DFT results

ordered In0.2Ga0.8P (R3m); PET-OMat-S (machine-learned potential); cell volume per atom 22.0 Å³/atom
In1 Na1 O8 W2 (P2/c), P2/c order with 0% unlike pairs; MACE-MPA-0 (machine-learned potential); cell volume per atom 13.1 Å³/atom [expt.: In1 Na1 O8 W2 (P2/c): volume 12.27 Å³/atom (diffraction)]
Al4 Mn1 Te8 Zn1 (C2), +0.5% biaxial strain in the (001) plane; DFT (PBEsol); cell volume per atom 30.2 Å³/atom
ZnSiO3 (Cm), -2% uniaxial strain along [001]; DFT (PBEsol); cell volume per atom 10.0 Å³/atom [expt.: unstrained ZnSiO3 (C2/c): volume 11.05 Å³/atom (diffraction)]
Au3 Hf2 In3 (Amm2); RPBE; cell volume per atom 21.0 Å³/atom
ordered TiSi0.5Ge0.5 (Pmmm); DFT (r2SCAN); cell volume per atom 15.3 Å³/atom
PtCu4 (R-3m), +1% biaxial strain in the (0001) plane; MEAM (force field); cell volume per atom 12.9 Å³/atom
Lu1 O3 Y1 (R32); DFT (PBE); cell volume per atom 14.4 Å³/atom
w-BN; GFN1-xTB (tight binding); cell volume per atom 5.9 Å³/atom [expt.: BN (F-43m): volume 5.91 Å³/atom (diffraction)]
GeSi5N8 (Pm); GFN1-xTB (tight binding); cell volume per atom 11.6 Å³/atom
CoGe (R-3m), -0.5% biaxial strain in the (11-20) plane; PET-OMat-S (machine-learned potential); cell volume per atom 12.8 Å³/atom
Hf1 Li2 O3 (C2/m), +3% biaxial strain in the (001) plane; DFT (PBE); cell volume per atom 11.5 Å³/atom